AM05 gives MgGa5O8 (F-43m, No. 216) a density of states within about 0.4 eV of the Fermi level of 0.082 states/eV per atom.
GGA-PBEsol gives a slab cut parallel to the (100) plane of ScNiSn (ca. 10 Å thick, outermost tin exchanged for germanium) a density of states within about 0.2 eV of the Fermi level of 0.593 states/eV per atom.
GGA-PBEsol gives a neutral Al-on-Mn antisite (Al_Mn) in MnCo2Al3 (P4/mmm, No. 123) (supercell of 24 atoms) a density of states within about 0.4 eV of the Fermi level of 0.547 states/eV per atom, a spin polarisation near the Fermi level of -10.28 %, a net spin moment of the cell of 5.339 μB and a largest spin moment on one atom of 1.893 μB.
r²SCAN+D3(BJ)-ATM predicts that HfPtSe2Te2 (Cm) has a density of states within about 0.2 eV of the Fermi level of 0.136 states/eV per atom.
HSE06+D3 gives an isolated sheet of Sn3S3Se2Te (Cm, No. 8) (1L) a calculated band gap of 0.7 eV.
HSE gives KVN2 (I41/amd) a volume of 17 Å³/atom.
rev-vdW-DF2 predicts that Ag3Pd2Sn (C2, No. 5) has a volume of 18 Å³/atom.
DFT-LDA gives a (100) film of PdCu3 (about 7 Å thick, with Li for the outermost Cu) a calculated band gap of 0.0 eV.
MACE-MPA-0 (machine-learned potential) gives a neutral Ge-on-Al antisite (Ge_Al) in Y3NiAl3Ge2 (P31m, No. 157) (27-atom supercell, referenced to the pure elements) a formation energy of 0.2 eV.
r²SCAN0 gives a neutral Br vacancy in Rb4MnBr6 (R-3c) (44-atom cell) a calculated widest gap near the Fermi level of 3.690 eV, a calculated gap between filled and empty levels of 1.517 eV, a net spin moment of the cell of 19 μB and a largest spin moment on one atom of 4.719 μB.
optPBE-vdW gives the (100) Cd4ZnSeTe4 surface (I-4m2, No. 119) (slab thickness = 4.5 Å) (remark: doubtful: it includes the strain energy of another functional's geometry) a surface energy of 0.3 J/m2.
GGA-PBEsol gives K3Ba6Bi2SbO3 (C2/m, No. 12) a formation energy of -1.5 eV/atom.
HSE06+D3 gives ZrTi3Se12 (Cm) a calculated band gap of 0.8 eV.
r²SCAN gives the (10-10) Hf2VN3 surface (P-3m1, No. 164) (slab thickness = 8.1 Å) (remark: doubtful) a work function of 3.7 eV.
HSE predicts that the (001) NaAsS2 surface (C2/c, No. 15) (slab thickness = 5.5 Å) has a calculated smallest direct gap of 2.055 eV. When bulk NaAsS2 (P21/c) is measured, the band gap is 2.23 eV.
DFT-LDA predicts that the (100) TlCuF3 surface (I4/mcm, No. 140) (slab thickness = 5.9 Å) (remark: doubtful) has a density of states within about 0.2 eV of the Fermi level of 0.238 states/eV per atom.
HSE06+D3(BJ) gives Nb2MoVS8 (Pmm2, No. 25) a largest spin moment on one atom of 1.418 μB.
r²SCAN predicts that CaLaPt4 (F-43m, No. 216) has a lattice constant a of 7.741 Å.
HSE gives the (101) WPt5Cu4 surface (P4/mmm, No. 123) (slab thickness = 10.9 Å) a work function of 5.0 eV.
GGA-PBEsol gives the (101) ZrW4Mo5 surface (P4/mmm, No. 123) (slab thickness = 12.4 Å) a calculated band gap of 0.0 eV.
r²SCAN gives TiRhZn (Cmcm, No. 63) a calculated band gap of 0.0 eV.
HSE gives the (010) orthorhombic tungsten monophosphide surface (slab thickness = 8.1 Å) (remark: doubtful: it includes the strain energy of another functional's geometry) a surface energy of 2.3 J/m2.
DD-PBE0 gives NaLi2AsO4 (Pmn21) a calculated widest gap near the Fermi level of 8.383 eV and a calculated gap between filled and empty levels of 8.383 eV.
r²SCAN0 gives Sr2OSe (Cmcm, No. 63) a calculated band gap of 3.8 eV.